DFT results

| Compound | Space group | Method | Remark | Result | measured |
|---|---|---|---|---|---|
| cubic BAs | F-43m | G0W0 with the Wannier-Mott model (from r2SCAN) | estimated for the indirect exciton, with the direct one at 4.27 eV, and with the binding by the Wannier-Mott model | computed optical gap by G0W0 and the Bethe-Salpeter equation 2.05 eV | band gap 1.82 eV (cubic (zinc blende), single crystal, 300 K, UV-visible absorption) |
| HgSi2O5 | P-1 | G0W0 with the Bethe-Salpeter equation (from r2SCAN) | - | computed optical gap by G0W0 and the Bethe-Salpeter equation 5.28 eV; energy of the lowest direct exciton by G0W0 and the Bethe-Salpeter equation 5.33 eV; computed binding energy of the exciton that the optical gap counts 1.54 eV | - |